First-principles data

r²SCAN+rVV10 run on C6H4F2 (P21/c, #14) finished: rigidity modulus = 3.8 GPa, Young's modulus E = 10.3 GPa, Poisson's ratio (μ) = 0.34, ρ = 1.60 g cm⁻³, bulk modulus −V(∂P/∂V) = 10.8 GPa, universal anisotropy index A^U = 1.3
DFT (r2SCAN) run on Al2BaZn (R-3m, #166) finished: rigidity modulus = 28.7 GPa, Young's modulus E = 70.1 GPa, Poisson's ratio (μ) = 0.22, ρ = 4.07 g cm⁻³, bulk modulus −V(∂P/∂V) = 41.7 GPa, universal anisotropy index A^U = 1.0
DFT (r2SCAN) run on In2Sr8Zn (C2/m, #12) finished: rigidity modulus = 11.9 GPa, Young's modulus E = 29.4 GPa, Poisson's ratio (μ) = 0.24, ρ = 3.69 g cm⁻³, bulk modulus −V(∂P/∂V) = 18.0 GPa, universal anisotropy index A^U = 0.73
DFT (r2SCAN) run on Sr2IrN2 (I4/mmm) finished: rigidity modulus = 43.2 GPa, Young's modulus E = 109 GPa, Poisson's ratio (μ) = 0.26, ρ = 6.88 g cm⁻³, bulk modulus −V(∂P/∂V) = 74.8 GPa, universal anisotropy index A^U = 0.51
r²SCAN+rVV10 run on CuInTe2 (R3m, #160) finished: rigidity modulus = 19.1 GPa, Young's modulus E = 50.8 GPa, Poisson's ratio (μ) = 0.33, ρ = 6.05 g cm⁻³, bulk modulus −V(∂P/∂V) = 49.9 GPa, universal anisotropy index A^U = 0.90; vs experimental value: CuInTe2 (chalcopyrite, I-42d): Young's modulus = 64 GPa (ultrasound), density = 6.02 g/cm³; CuInTe2 (I-42d): Poisson's ratio = 0.313, bulk modulus = 45.4 GPa
DFT (r2SCAN) run on Ir3NbTa2 (Imma, #74) finished: rigidity modulus = 102 GPa, Young's modulus E = 274 GPa, Poisson's ratio (μ) = 0.34, ρ = 17.9 g cm⁻³, bulk modulus −V(∂P/∂V) = 273 GPa, universal anisotropy index A^U = 0.87
DFT (r2SCAN) run on CoIn5Yb (P4/mmm, #123) finished: rigidity modulus = 38.6 GPa, Young's modulus E = 96.6 GPa, Poisson's ratio (μ) = 0.25, ρ = 8.68 g cm⁻³, bulk modulus −V(∂P/∂V) = 64.9 GPa, universal anisotropy index A^U = 0.06
r²SCAN+rVV10 run on AsP3 (Pm, #6) finished: rigidity modulus = 39.6 GPa, Young's modulus E = 93.2 GPa, Poisson's ratio (μ) = 0.18, ρ = 3.90 g cm⁻³, bulk modulus −V(∂P/∂V) = 32.6 GPa, universal anisotropy index A^U = 5.5
DFT (r2SCAN) run on Pd3RhTe6 (R3, #146) finished: rigidity modulus = 18.8 GPa, Young's modulus E = 52.4 GPa, Poisson's ratio (μ) = 0.40, ρ = 8.05 g cm⁻³, bulk modulus −V(∂P/∂V) = 80.0 GPa, universal anisotropy index A^U = 1.3
DFT (r2SCAN) run on ZnCrN2 (Pna21) finished: rigidity modulus = 70.8 GPa, Young's modulus E = 188 GPa, Poisson's ratio (μ) = 0.33, ρ = 5.37 g cm⁻³, bulk modulus −V(∂P/∂V) = 181 GPa, universal anisotropy index A^U = 0.07
DFT (r2SCAN) run on PdAu3In3Sn3 (P3m1) finished: rigidity modulus = 24.1 GPa, Young's modulus E = 65.8 GPa, Poisson's ratio (μ) = 0.36, ρ = 10.1 g cm⁻³, bulk modulus −V(∂P/∂V) = 80.8 GPa, universal anisotropy index A^U = 0.64
DFT (r2SCAN) run on B5Rh3W2 (Imm2, #44) finished: rigidity modulus = 166 GPa, Young's modulus E = 418 GPa, Poisson's ratio (μ) = 0.26, ρ = 11.5 g cm⁻³, bulk modulus −V(∂P/∂V) = 283 GPa, universal anisotropy index A^U = 0.11